First-principles data

At the WC level, Li8O6Si (P6_3cm) ([11-20]–[1-100] shear strain: +4.5%) shows a computed lowest direct bandgap of 4.508 eV. At the HSE06@PBE level, Mo2S3Se (P3m1) ([1-100] axis strained uniaxially by +2.4%) shows a computed lowest direct bandgap of 1.828 eV. According to GLLB-SC, GeO8Si3 (C2) (+0.5% (001) biaxial strain) has a computed lowest direct bandgap of 8.060 eV. According to AM05, GeSi9 (R3m) has a computed lowest direct bandgap of 1.295 eV. At the HSE06@PBE level, MgZn7S8 (P3m1) (+3% biaxial strain in the (0001) plane, other dimensions held) shows a computed lowest direct bandgap of 2.991 eV. At the HSE06@PBE level, Mo3Se2Te6W (P3m1) ([1-100] axis strained uniaxially by +3%) (remark: doubtful: the step to a band edge, which was taken from another method's bands, may not hold here) shows a computed lowest direct bandgap of 1.156 eV. Measurements on AlN (P63mc) find a band gap of 6.28 eV (hexagonal, 0 K). According to GW (G₀W₀@PBE), wurtzite AlN has a computed lowest direct bandgap of 5.640 eV. According to HSE06@PBE, RbS2Y (R-3m) (biaxially strained by +2% in the (11-20) plane, cell otherwise fixed) has a computed lowest direct bandgap of 4.096 eV. According to r2SCAN+rVV10, PtPdSe2S2 (P-1) (-3% uniaxial strain along [001]) has a computed lowest direct bandgap of 0.690 eV. In the lab, MgO2Zn (alloy, P63mc) shows a band gap of 4.5 eV (film). At the HSEsol level, MgO2Zn (R-3m) ([0001] axis strained uniaxially by +2%) shows a computed lowest direct bandgap of 3.876 eV. According to PBE0@PBE, AlGe2O6Ta (Fm-3m) (at 6 GPa) has a computed lowest direct bandgap of 3.783 eV. According to r2SCAN+rVV10, GeSe2Sn (P4mm) has a computed lowest direct bandgap of 0.559 eV. According to HSE06@PBE, O6Pb2SnZr (Amm2) (-1% (001) biaxial strain) has a computed lowest direct bandgap of 3.415 eV. According to HSE06@PBE, GeHf3O8 (P3) has a computed lowest direct bandgap of 6.202 eV. At the mBJ level, SeSr4Te3 (Pm-3m) shows a computed lowest direct bandgap of 2.439 eV. At the revPBE+D3(BJ) level, SiS2-type BeBr2 ([001] axis strained uniaxially by +1.5%) shows a computed lowest direct bandgap of 5.719 eV. In the lab, unstrained BaO3Ti (tetragonal, P4mm) shows a smallest direct gap of 3.05 eV (single crystal, 298 K, from k^2 extrapolation, optical absorption edge). At the HSE06 level, rhombohedral BaO3Ti (R3m) (biaxially strained by +2% in the (0001) plane, cell otherwise fixed) shows a computed lowest direct bandgap of 4.471 eV. According to PBE0@PBE, GeS6SiSn (Cc) has a computed lowest direct bandgap of 3.552 eV. When HfO3Pb (perovskite, Pbam) is measured, the band gap is 3.4 eV (optical measurement). At the LDA level, cubic HfO3Pb shows a computed lowest direct bandgap of 2.223 eV. At the HSE06 level, Cl4CsIn (P4_2/nmc) shows a computed lowest direct bandgap of 5.302 eV. Experimentally, unstrained O4TiZr (alloy, Pbcn) has a band gap of 3.65 eV (diffuse reflectance at room temperature). According to PBEsol, O4TiZr (Pc) ([100] axis strained uniaxially by -0.75%) has a computed lowest direct bandgap of 2.935 eV. According to PBE0@PBE, Ba2O6SrW (R-3) has a computed lowest direct bandgap of 5.532 eV. In the lab, GaP (wurtzite, P63mc) shows a band gap of 2.13 eV (nanostructure, 4 K). At the TPSS level, wurtzite GaP (P63mc) shows a computed lowest direct bandgap of 1.426 eV. At the revPBE level, BiCuSeTe (Pmc2_1) (remark: doubtful: the gap is so narrow that the bands may be crossed or inverted) shows a computed lowest direct bandgap of 0.621 eV. In the lab, BrNa (Fm-3m) shows a band gap of 7.4 eV. At the LDA level, B2 BrNa shows a computed lowest direct bandgap of 3.564 eV. Experiment gives unstrained GeO2 (rutile, P42/mnm) a band gap of 4.6 eV (single crystal, spectroscopic ellipsometry). According to LDA, argutite (GeO2) ([001] axis strained uniaxially by -0.75%) has a computed lowest direct bandgap of 1.602 eV. At the HSE06 level, HfSSe (P2/m) (+1.5% (100) biaxial strain) shows a computed lowest direct bandgap of 1.474 eV. According to GW (G₀W₀@PBE), Si7Ge (P-43m) (-1.2% biaxial strain in the (001) plane) has a computed lowest direct bandgap of 0.759 eV. According to r2SCAN+rVV10, BiNbO6Pb2 (Pmm2) (at 6 GPa) has a computed lowest direct bandgap of 1.132 eV. At the r2SCAN level, MgZn5O6 (Cm) (-1% uniaxial strain along [100]) shows a computed lowest direct bandgap of 1.618 eV. According to HSE06@PBE, BaO9Sn3Sr2 (P-3m1) has a computed lowest direct bandgap of 3.221 eV. According to PBEsol, Ge3Se2SnTe2 (Pm) has a computed lowest direct bandgap of 0.602 eV.